First-principles data

hexagonal molybdenum ditelluride, biaxially strained by +2% in the (0001) plane, cell otherwise fixed
functional: DFT (LDA)
energy difference ΔE with respect to the unstrained lattice: 10.31 meV per atom
⟨σ_∥⟩ (tension positive): 3.203 GPa

Sn2LaNbO6 (C2/m, monoclinic)
functional: MACE-MPA-0 (machine-learned potential)
arithmetic mean of the Voigt and Reuss shear moduli: 37.57 GPa
polycrystalline Young's modulus (Hill): 97.53 GPa
Poisson's ratio (Hill): 0.298
aggregate compressional wave velocity V_P: 4.727 km/s
v_t (polycrystal): 2.536 km/s
θ_D^el: 334.2 K

Sr2ZrRuO6 (C2/m, monoclinic)
functional: MACE-MPA-0 (machine-learned potential)
remark: without LO-TO splitting
highest Γ-point phonon frequency: 715 cm-1

NbWAl6 (P4/mmm, tetragonal), at 8 GPa
functional: r²SCAN+SOC
density of electronic states g(E) within roughly 0.2 eV on either side of the Fermi level: 0.373 states/eV per atom

gallium phosphide
functional: PET-MAD-S 1.6 (machine-learned potential)
v_t (polycrystal): 3.467 km/s
θ_D^el: 420.0 K
lab value: transverse speed of sound 3.75 km/s, Debye temperature 446 K (300 K)

SnSi2Ge3 (P3m1, trigonal), +1% (0001) biaxial strain
functional: DFT-PBEsol
strain perpendicular to the (0001) plane: -0.411 %

Janus SnSSe (P3m1)
functional: PET-MAD-S 1.6+D3(BJ) (machine-learned potential)
atomic volume: 24 Å³ per atom

aluminum arsenide (R-3m, rhombohedral), keeping the AlSb lattice
functional: DFT-PBE
density of electronic states g(E) within roughly 0.2 eV on either side of the Fermi level: 0.591 states/eV per atom
⟨v_F⟩: 10.09 10⁵ m/s
second-order elastic constant C11: 2.65 GPa
second-order elastic constant C12: 24.38 GPa
second-order elastic constant C13: 23.83 GPa
second-order elastic constant C33: 7.64 GPa

orthorhombic indium monosulfide (Pnnm, orthorhombic)
functional: DFT-PBE
remark: doubtful: it relaxed to a cell whose proportions differ from the given one's by over 8%
calculated E_g: 1.5 eV
lab value: band gap 1.9 eV (orthorhombic)

B20 PtAl (P213, cubic)
functional: DFT-PBEsol
atomic volume: 14 Å³ per atom

CuAlTe2, sheet, +6% uniaxial strain in its plane, at right angles to a shortest lattice vector
functional: HSEsol
calculated E_g: 1.3 eV

Fe6CoPt5 (P4/mmm, tetragonal)
functional: MACE-MPA-0 (machine-learned potential)
remark: without LO-TO splitting
highest Γ-point phonon frequency: 241 cm-1

Pt3S2Se4 (C2/m), -0.8% biaxial strain in the (001) plane
functional: PBE+D3(BJ)
energy difference ΔE with respect to the unstrained lattice: 1.501 meV per atom
⟨σ_∥⟩ (tension positive): -1.565 GPa

ordered Zr0.25Ti0.75O2 (P-4m2, tetragonal), +2.4% (001) biaxial strain
functional: rigid-ion Morse (force field)
energy difference ΔE with respect to the unstrained lattice: 14.48 meV per atom
⟨σ_∥⟩ (tension positive): 7.717 GPa

ordered ZnIn0.5Ga1.5O4 (R-3m, rhombohedral)
functional: DFT-r2SCAN
D_calc: 6.297 g/cc
average nearest-neighbor distance: 2.004 angstrom
unit-cell edge length a: 5.960 angstrom
c lattice constant: 14.98 angstrom
mean Ga-site bond distance (CN = 6): 2.010 angstrom

CrFeB4 (P-6m2), +2% uniaxial strain along [1-100], other dimensions held
functional: PET-OMat-S (machine-learned potential)
energy difference ΔE with respect to the unstrained lattice: 4.096 meV per atom
σ (uniaxial, tension positive): 8.275 GPa

YSc2Ga3N6 (C2, monoclinic)
functional: DFT (LDA)
directional harmonic mean hole mass ⟨1/m_h*⟩⁻¹: 0.435 m0

ordered Sn1.5Ge1.5N4 (R3, rhombohedral), biaxially strained by -2.4% in the (0001) plane, cell otherwise fixed
functional: PET-OMat-S (machine-learned potential)
energy difference ΔE with respect to the unstrained lattice: 13.24 meV per atom
⟨σ_∥⟩ (tension positive): -6.649 GPa

Li2HgI4 (I-4)
functional: DFT-PBEsol
atomic volume: 35 Å³ per atom

Li2InPb (Fm-3m)
functional: DFT-PBE
atomic volume: 21 Å³ per atom

In6SiS (P-6m2, hexagonal)
functional: MACE-MPA-0 (machine-learned potential)
remark: without LO-TO splitting
highest Γ-point phonon frequency: 268 cm-1

Fe3SSe2 (P-6m2)
functional: DFT-PBE
atomic volume: 15 Å³ per atom

ordered AlAs0.5Sb0.5 (R3m, rhombohedral)
functional: RPBE
remark: doubtful: it includes the strain energy of another functional's geometry
relative energy E_rel (reference: P-4m2 ordering): 5.639 meV per atom

CuGaSSe (Ama2, orthorhombic)
functional: DFT-PBE
D_calc: 4.792 g/cc
average nearest-neighbor distance: 2.357 angstrom
unit-cell edge length a: 7.818 angstrom
lattice constant b: 7.817 angstrom
c lattice constant: 11.08 angstrom

Pt3SSe5, sheet
functional: RPBE
remark: doubtful
valence band maximum below the vacuum level: 5.8 eV

titanium dioxide (P3221, trigonal), biaxially strained by +1.6% in the (0001) plane, cell otherwise fixed
functional: rev-vdW-DF2
remark: without LO-TO splitting
highest Γ-point phonon frequency: 934 cm-1
lab value: unstrained TiO2 (rutile, P42/mnm): highest zone-centre phonon 826 cm⁻¹ (Raman)

ordered InP0.8As0.2 (I-4, tetragonal), at 6 GPa
functional: GFN1-xTB (tight binding)
atomic volume: 25 Å³ per atom

Pt2TlZn (P4/mmm, tetragonal)
functional: PET-OMat-S (machine-learned potential)
E_form: -0.2 eV/atom

rhombohedral lithium niobate (R3c, rhombohedral)
functional: DFT (LDA)
unit-cell edge length a: 5.072 angstrom
c lattice constant: 13.69 angstrom
D_calc: 4.830 g/cc
average nearest-neighbor distance: 1.908 angstrom
shortest Li–neighbor distance in the first coordination shell: 2.006 angstrom
maximum first-shell bond length around lithium: 2.216 angstrom
lab value: a = 5.15, c = 13.86 Å (hexagonal, single crystal), density 4.6 g/cm³

CoNi2Si6 (I4/mmm, tetragonal), at 3 GPa
functional: DFT-PBEsol
atomic volume: 13 Å³ per atom

silica (R32, rhombohedral)
functional: PET-OMAD-S (machine-learned potential)
lowest optical phonon frequency at Γ (imaginary shown as negative): 49.84 cm-1

Sr2TiSnO6 (P4/mmm)
functional: B3LYP
calculated E_g: 4.7 eV